* trigonal Ni₈Te₃ [P3̄m1]: r2SCAN+rVV10 average volume per atom 15 Å³/atom
* tetragonal LiGaS₂ (lithium thiogallate) [I4̄2d]: vdW-DF3-opt2 average volume per atom 20 Å³/atom; vs experiment: LiGaS2 (Pna21): volume 19.90 Å³/atom (diffraction)
* orthorhombic AgI₆Nb [C222₁]: r2SCAN+rVV10 average volume per atom 37 Å³/atom
* cubic Nd₃Tl [Pm3̄m]: PBE average volume per atom 31 Å³/atom; vs experiment: volume 30.03 Å³/atom (diffraction)
* orthorhombic AuNb₄ [Fmmm]: r2SCAN average volume per atom 18 Å³/atom
* monoclinic BeH₄O₄Sr [C2]: r2SCAN+rVV10 average volume per atom 9 Å³/atom; vs experiment: BeH4O4Sr (I41/acd): volume 9.79 Å³/atom (293 K, diffraction)
* monoclinic C₆CuLi₃ [C2/m]: PBE average volume per atom 10 Å³/atom
* rhombohedral B₁₀Ti₃V₂Zn₄ [R3m]: PBE average volume per atom 10 Å³/atom
* hexagonal Cu₄InMn [P6₃mc]: r2SCAN average volume per atom 14 Å³/atom
* ThCr2Si2-type Co₂Si₂Sr: PBE average volume per atom 17 Å³/atom
* triclinic C₃H₅N₃S₂ [P1]: r2SCAN+D4 average volume per atom 14 Å³/atom
* orthorhombic AgO₅PTc [Pna2₁]: r2SCAN average volume per atom 13 Å³/atom
* triclinic Li₃O₅Tc [P1̄]: r2SCAN average volume per atom 9 Å³/atom
* RuOs9 [R3m]: r2SCAN average volume per atom 14 Å³/atom
* orthorhombic Cs₂Rb₂S₃Se [Pmm2]: r2SCAN average volume per atom 42 Å³/atom
* orthorhombic Ag₂SeO₄ (silver selenate) [Fddd]: r2SCAN+rVV10 average volume per atom 14 Å³/atom; vs experiment: volume 14.60 Å³/atom (diffraction)
* cubic sodium selenoantimonate [I4̄3m]: HSEsol average volume per atom 26 Å³/atom; vs experiment: volume 26.38 Å³/atom (diffraction)
* hexagonal GaMnY [P6̄2m]: r2SCAN average volume per atom 21 Å³/atom
* rhombohedral Sn₄P₃ (tetratin triphosphide) [R3̄m]: PBE average volume per atom 24 Å³/atom
* ZnSeO4·H2O [C2/c]: r2SCAN average volume per atom 11 Å³/atom
* rhombohedral AgBr₆Os [R3̄]: r2SCAN+rVV10 average volume per atom 27 Å³/atom
* rhombohedral CsSnI₃ (cesium tin iodide) [R3̄c]: r2SCAN+rVV10 average volume per atom 46 Å³/atom; vs experiment: CsSnI3 (Pnma): volume 43.59 Å³/atom (300 K, diffraction)
* monoclinic AsBr₅F₃Sb [Cm]: r2SCAN+D4 average volume per atom 29 Å³/atom
* rhombohedral C₂K₂O₆Sr [R3̄m]: r2SCAN+rVV10 average volume per atom 15 Å³/atom